According to HSE06@PBE, monoclinic AlGaB2N4 (010) (Cm) (5.7 Å film) has a computed minimum direct energy gap of 3.738 eV.
At the HSE03 level, a sheet of orthorhombic CrSBr (Pmmn) (1 layer) shows a computed E_g of 1.71 eV. Experimentally, CrSBr (Pmmn) has an optical gap of 1.33 eV (film, 1 layer, 4 K, micro-photoluminescence).
According to MACE-MPA-0 (machine-learned potential), monoclinic WGeSi (Cm) has a B_0 of 228 GPa.
According to DFT (PBEsol), diamond-cubic Ge (remark: doubtful: the k-mesh, or the interpolation on it, may be too coarse) has an aggregate compressional wave velocity V_P of 4.854 km s⁻¹, a polycrystalline transverse sound velocity of 2.805 km s⁻¹ and an elastic Debye temperature θ_D of 325.1 K. As measured, Ge (Fd-3m) has a longitudinal speed of sound of 5.41 km/s, a transverse speed of sound of 3.2 km/s (cubic) and a Debye temperature of 374 K (pure).
According to r2SCAN meta-GGA, tetragonal SnSi2 (110) (I4_1/amd) (3.5 Å film) has a density of states within about 0.2 eV of the Fermi energy of 0.513 states/eV per atom.
According to r2SCAN meta-GGA, rhombohedral In5N2P3 (R3m) has a cell parameter a of 3.913 Å, a lattice constant c of 48.54 Å, a crystallographic density D_x of 5.379 g/cm³, a mean nearest-neighbour distance of 2.326 Å and a closest atom–atom distance of 2.166 Å.
At the WC level, Co substituting for Li in InLiO (P4/mmm) (25% Co) shows a net μ_spin per cell of 0.999 Bohr magnetons and a maximum atom-resolved spin moment of 0.907 Bohr magnetons.
According to DFT (PBE), monoclinic FeCo (C2/m) has a computed E_g of 0.00 eV. As measured, FeCo (phase not stated) has a band gap of 0 eV (metallic, no gap).
At the r²SCAN+rVV10 level, a (001) film of SnNiAu (about 12 Å thick, with Sb for the outermost Sn) (remark: doubtful) shows a density of states within about 0.2 eV of the Fermi energy of 0.713 states/eV per atom.
According to r2SCAN meta-GGA, a substitutional oxygen impurity at the fluorine site (O_{F}) in cubic Ca3SrF8 (Pm-3m) (12.5% O) has a computed largest spacing between adjacent energy levels near the Fermi level of 4.406 eV and a computed energy gap between occupied and unoccupied states of 1.560 eV.
At the DFT (PBE) level, a neutral cobalt antisite on the iridium site (Co_{Ir}) in hexagonal Co3Ir (P-6m2) (36-atom cell) shows a density of states within about 0.4 eV of the Fermi energy of 1.142 states/eV per atom, a degree of spin polarisation around E_F of -19.51 %, a net μ_spin per cell of 45.81 Bohr magnetons and a maximum atom-resolved spin moment of 1.699 Bohr magnetons.
According to PBE+D3(BJ), hexagonal MoSSe (P6_3mc) has a directionally averaged hole effective mass (harmonic mean) of 0.793 m₀.
At the PBE+D3(BJ) level, orthorhombic Mo3TaS8 (Pmm2) shows a density of states within about 0.4 eV of the Fermi energy of 0.228 states/eV per atom.
According to DFT-LDA, a (10-10) film of Zn (about 12 Å thick, with Ga for the outermost Zn) has a vacuum work function of 4.15 eV.
At the SevenNet-0 (machine-learned potential) level, HfSnO4 (P21/m) shows a V/N of 11.9 Å3/atom.
At the PBE+D3(BJ) level, Janus PtSSe (P3m1) shows a cell parameter a of 3.677 Å and a lattice constant c of 4.709 Å.
According to DFT (PBEsol), the (10-10) surface of Sn3SeTe2 (P-3m1) (11.4 Å film) has a CBM depth below vacuum of 4.31 eV.
According to optB88-vdW, rhombohedral Mn3MgLi2O8 (R-3m) has a maximum atom-resolved spin moment of 2.770 Bohr magnetons. In the lab, Mn3MgLi2O8 (cation-ordered cubic spinel, P4332) shows an ordered moment of 3 μB (powder, for Mn, 1.8 K, SQUID magnetisation isotherm up to 7 T).
At the HSE06@PBE level, the (11-20) surface of InGaZnO4 (R3m) (5.0 Å film) shows a computed minimum direct energy gap of 2.690 eV. Measurements on bulk InGaZnO4 (R-3m) find a band gap of 3.27 eV (powder, optical gap).
According to DFT (PBE), a neutral lithium interstitial (Li_{i}) in rhombohedral NbTaLi2O6 (R3) (40-atom cell) has a maximum displacement of a host atom from its unrelaxed position of 0.447 Å.
At the r2SCAN meta-GGA level, a substitutional gallium impurity at the cadmium site (Ga_{Cd}) in wurtzite CdS (1 in 18) shows a cell parameter a of 4.157 Å, a lattice constant c of 6.767 Å, an average nearest-neighbor distance at the 4-coordinate dopant site of 2.378 Å and a relative change in volume per atom of -0.329 %.
At the DFT (PBEsol) level, Pt2Pd2Te7S (P3m1) (far pair) shows a density of states within about 0.4 eV of the Fermi energy of 0.437 states/eV per atom and a pair binding energy (negative = bound) of -0.114 eV.
According to GFN1-xTB (tight binding), a substitutional aluminum impurity at the carbon site (Al_{C}) in rhombohedral CSi7 (R3m) (1 in 4) has a density of states within about 0.4 eV of the Fermi energy of 0.282 states/eV per atom.
At the r2SCAN meta-GGA level, hexagonal NiRuSi (10-10) (P-62m) (17.3 Å film) shows a vacuum work function of 4.95 eV.